Simulation summary

GeZrN2 (space group P-6m2)
functional: PW91
volume per atom: 13.1 Å^3/atom

Be2Pd3 (space group Fmmm)
functional: r2SCAN meta-GGA
volume per atom: 11.9 Å^3/atom

antifluorite potassium telluride, biaxially strained by +1% in the (110) plane
functional: MACE-MPA-0 (machine-learned potential)
volume per atom: 46.9 Å^3/atom
experiment: unstrained K2Te (Fm-3m): volume 45.15 Å³/atom (diffraction)

gallium(II) sulfide (space group R-3m)
functional: DFT-LDA
volume per atom: 20.9 Å^3/atom
experiment: GaS (P63/mmc): volume 21.57 Å³/atom (diffraction)

NaInRe2O8 (space group I-4)
functional: DFT (PBEsol)
volume per atom: 15.6 Å^3/atom

AgBiO2 (space group R-3m)
functional: PET-OMat-S (machine-learned potential)
volume per atom: 18.9 Å^3/atom

iron trigallide (space group P42/mnm), biaxially strained by +1.2% in the (001) plane
functional: DFT (PBEsol)
volume per atom: 15.8 Å^3/atom
experiment: unstrained FeGa3 (P42/mnm): volume 16.12 Å³/atom (diffraction)

gamma-gallium selenide, biaxially strained by +2.4% in the (0001) plane
functional: PET-OMAD-S+D3(BJ) (machine-learned potential)
volume per atom: 23.6 Å^3/atom
experiment: unstrained GaSe (P63/mmc): volume 24.24 Å³/atom (diffraction)

gamma-copper(I) iodide, at 2 GPa
functional: DFT (PBE)
volume per atom: 26.8 Å^3/atom
experiment: CuI (F-43m) at ambient pressure: volume 27.74 Å³/atom (diffraction)

B1 rubidium iodide
functional: r2SCAN meta-GGA
volume per atom: 50.7 Å^3/atom
experiment: volume 49.47 Å³/atom (diffraction)

Zr4O7Te (space group Pmm2), [010] axis strained uniaxially by +1.2%
functional: DFT (PBEsol)
volume per atom: 14.2 Å^3/atom

In4GaP2As3 (space group R3m), biaxially strained by +0.5% in the (11-20) plane
functional: GFN1-xTB (tight binding)
volume per atom: 26.4 Å^3/atom

Al3GaSb2As2 (space group Cmm2), biaxially strained by +3.6% in the (001) plane
functional: DFT (PBEsol)
volume per atom: 26.8 Å^3/atom

BaCaLaAsO6 (space group F-43m)
functional: MACE-MPA-0 (machine-learned potential)
volume per atom: 14.8 Å^3/atom

ZrVN2 (space group R-3m)
functional: DFT-LDA
volume per atom: 9.9 Å^3/atom

RbCa4AsO3 (space group P-6m2)
functional: MACE-MPA-0 (machine-learned potential)
volume per atom: 25.0 Å^3/atom

SiPb (space group P63mc)
functional: DFT (PBE)
volume per atom: 30.7 Å^3/atom

ilmenite-type manganese metastannate, biaxially strained by -2.25% in the (0001) plane
functional: SevenNet-l3i5 (machine-learned potential)
volume per atom: 12.3 Å^3/atom
experiment: unstrained MnSnO3 (R-3): volume 12.02 Å³/atom (diffraction)

rock salt scandium nitride (space group Fm-3m)
functional: DFT (PBE)
volume per atom: 11.4 Å^3/atom
experiment: volume 11.39 Å³/atom (diffraction)

cupric oxide (space group P42/mmc), biaxially strained by +1.5% in the (001) plane
functional: DFT (PBE)
volume per atom: 11.4 Å^3/atom
experiment: unstrained CuO (C2/c): volume 10.13 Å³/atom (diffraction)

MnGe (space group P213), +1.5% biaxial strain in the (001) plane
functional: MACE-MPA-0 (machine-learned potential)
volume per atom: 13.7 Å^3/atom

CuFe5Se6 (space group P-3m1), [11-20] axis strained uniaxially by -2%
functional: SevenNet-l3i5 (machine-learned potential)
volume per atom: 16.1 Å^3/atom

HgPb2Sn (space group Cm), at 4.5 GPa
functional: DFT (PBEsol)
volume per atom: 25.5 Å^3/atom

SnGe6Pb (space group P3m1)
functional: DFT (PBE)
volume per atom: 27.9 Å^3/atom

In2GaAlSbAs3 (space group Cm), [100] axis strained uniaxially by -3%
functional: PET-OMat-S (machine-learned potential)
volume per atom: 27.8 Å^3/atom

Gd2Mo3Si4 (space group P21/c)
functional: PBE+U
volume per atom: 17.2 Å^3/atom

Ag3CuPd2Sn2 (space group Pm)
functional: r2SCAN meta-GGA
volume per atom: 17.0 Å^3/atom

cubic perovskite lanthanum scandate (space group Pm-3m)
functional: DFT (PBE)
volume per atom: 13.5 Å^3/atom
experiment: LaScO3 (Pnma): volume 13.31 Å³/atom (diffraction)

beta-nickel monoaluminide
functional: vdW-DF-cx
volume per atom: 11.8 Å^3/atom
experiment: volume 11.96 Å³/atom (diffraction)

Ga3Al2Sb5 (space group R3m), [1-100] axis strained uniaxially by +3%
functional: DFT-LDA
volume per atom: 28.5 Å^3/atom

CsCl-type iron monoaluminide, [001] axis strained uniaxially by -2%
functional: DFT (PBE)
volume per atom: 11.8 Å^3/atom
experiment: unstrained FeAl (Pm-3m): volume 12.32 Å³/atom (diffraction)

GeSiO4 (space group Cmmm)
functional: SevenNet-0 (machine-learned potential)
volume per atom: 8.9 Å^3/atom